DFT results

Q: What does DFT-PBE give for an elemental potassium(111) slab (Im-3m, No. 229) (21.4 Å film)?
A: The mean NN distance is 4.468 Å, the film thickness (nucleus to nucleus) is 19.37 Å and the shortest interatomic distance is 4.451 Å.

Q: What does DFT-PBEsol give for scandium(III) phosphate (I-4, No. 82)?
A: The computed band gap is 5.3 eV.
When ScPO4 (I41/amd) is measured, the optical gap is 7.0 eV (single crystal, excitonic).

Q: What does DFT-PBE give for Ba substituting for K in K2CaC2O6 (R-3m) (1 in 8) (remark: doubtful)?
A: The unit-cell parameter c is 18.70 Å.

Q: What does r2SCAN+D3(BJ) give for Sb substituting for Se (site 3 of 3) in Sn4Se7S (P3m1) (1 in 21)?
A: The substitutional energy is 1.9 eV.

Task: estimate the DFT-PBE result for a neutral O vacancy defect (v_O) (5-fold site) in ZnHgBa2O4 (P4/mmm, No. 123) (under +2% of biaxial strain in the (001) plane (on the ordered crystal's own axes), 32-atom cell).
Answer: avg. 1NN radial relaxation around the defect (+ outward, − inward) -0.101 Å and largest displacement magnitude among host-lattice atoms 0.356 Å

Q: What does HSE06@PBE give for ordered Zn0.2Cd0.8Se (Cm, No. 8)?
A: The computed band gap is 1.3 eV.

Task: estimate the DFT-PBEsol result for an orthorhombic platinum monosilicide(001) slab (11.8 Å film).
Answer: γ_surf 1.7 J m-2

Q: What does DFT-PBEsol give for a CdAg2(001) slab (Immm, No. 71) (13.5 Å film)?
A: The computed band gap is 0.0 eV.

Q: What does PBE+D3(BJ) give for an isolated sheet of ZrTiNTe2 (R3m, No. 160) (3 layers)?
A: The computed band gap is 0.0 eV.

Task: estimate the DFT-PBEsol result for La5Ca (C2/m, No. 12).
Answer: E_f 0.0 eV atom⁻¹

Q: What does DFT-PBE give for an ordered In0.25Al0.75(0001) slab (P6_3/mmc, No. 194) (10.3 Å film)?
A: The E_vac − EF is 4.0 eV.

Task: estimate the r2SCAN+D3(BJ) result for TiHfSe2Te2 (Pm, No. 6).
Answer: density of states within about 0.4 eV of the Fermi energy 0.346 states/eV per atom

Task: estimate the DFT (r2SCAN) result for Fe3Y (R-3m, No. 166).
Answer: net magnetic moment μ 1.6 Bohr magnetons per atom
Experimentally, Fe3Y (R-3m) has a saturation moment per atom of 1.25 μB.

Task: estimate the DFT-PBE result for a Br atom occupying a S lattice site (Br_S) in wurtzite zinc monosulfide (P6_3mc, No. 186) (under -0.5% of biaxial strain in the (0001) plane, 12.5% Br).
Answer: cell length a 3.827 Å, unit-cell parameter c 6.523 Å, average bond length at the dopant site (4 nearest neighbors) 2.800 Å and lattice volume change on a per-atom basis 3.112 %

Task: estimate the DFT (LDA) result for In2B2N2AsP (Pm, No. 6) (remark: doubtful: it includes the strain energy of another functional's geometry).
Answer: formation energy referenced to the P3m1 phases of InBNP and InBNAs 0.166 meV/atom

Task: estimate the HSE06@PBE result for Sn substituting for Si (site 2 of 3) in Ge3Si3N8 (Pm) (1 in 6).
Answer: computed widest DOS gap near the Fermi level EF 4.280 eV and computed energy separation between the highest filled and lowest empty states 4.280 eV

Q: What does DFT-PBEsol give for a neutral In vacancy (next to 3 As and 1 P) in In3P2As (P3m1) (24-atom cell, from the pure elements) (remark: doubtful: it includes the strain energy of another functional's geometry)?
A: The defect formation energy is 3.7 eV.

Q: What does DFT-PBEsol give for NaCl-type barium monotelluride?
A: The electron effective mass is 0.35 m_0.

Q: What does r2SCAN+rVV10 give for an isolated sheet of CdI2-type iron dibromide (3 layers)?
A: The E_vac − EF is 5.2 eV.

Q: What does DFT (LDA) give for a rutile hafnium(IV) oxide(100) slab (12.1 Å film)?
A: The ionization energy is 7.8 eV.

Task: estimate the PET-OMAD-S (machine-learned potential) result for the (110) surface of OsRuAl4 (C2/m) (5.9 Å film).
Answer: γ_surf 2.4 J m-2

Task: estimate the PBE+D3(BJ) result for hafnium chloronitride (Pmmn, No. 59).
Answer: computed minimum direct band gap 2.138 eV
In experiments on HfNCl (R-3m), the smallest direct gap is 4.0 eV (powder, optical spectroscopy).

Q: What does PET-MAD-S 1.6 (machine-learned potential) give for an isolated sheet of SnPbSeS?
A: The mean 2D Young's modulus is 44.14 N/m.

Task: estimate the DFT-PBEsol result for an alpha-PbO2-type germanium(IV) oxide(010) slab (10.8 Å film).
Answer: ionization energy 7.8 eV

Q: What does r2SCAN+rVV10 give for a neutral F vacancy defect (v_F) in griceite (lithium fluoride) (32-atom cell)?
A: The total magnetization of the cell is 1 μB and the largest atomic spin magnetic moment is 0.017 μB.

Q: What does DFT (r2SCAN) give for Pb2BaAs2O8 (P1, No. 1)?
A: The computed band gap is 3.8 eV.

Q: What does HSE03 give for O'3-NaNiO2 (C2/m)?
A: The net magnetic moment μ is 0.2 Bohr magnetons per atom.

Task: estimate the DFT-PBEsol result for Sr2Li2CTe (Pmn2_1, No. 31).
Answer: directionally averaged hole effective mass (harmonic mean) 0.450 m_0

Task: estimate the DFT (r2SCAN) result for a TaHfN2(11-20) slab (P-6m2, No. 187) (6.0 Å film).
Answer: E_vac − EF 4.2 eV

Task: estimate the PBEsol0 result for In substituting for Ge in GeSi2O6 (C2) (1 in 4).
Answer: computed widest DOS gap near the Fermi level EF 5.563 eV, computed energy separation between the highest filled and lowest empty states 0.000 eV, total magnetization of the cell 1 μB and largest atomic spin magnetic moment 0.175 μB

Task: estimate the DFT (LDA) result for the (110) surface of WGe2 (I4/mmm) (7.0 Å film).
Answer: density of states within about 0.2 eV of the Fermi energy 0.640 states/eV per atom

Q: What does optB88-vdW give for a sheet of alpha-SnO (P4/nmm) (3 layers)?
A: The electron affinity χ is 3.5 eV.
Measurements on SnO (P4/nmm) find an electron affinity of 3.8 eV (printed film about 4 nm thick, UPS).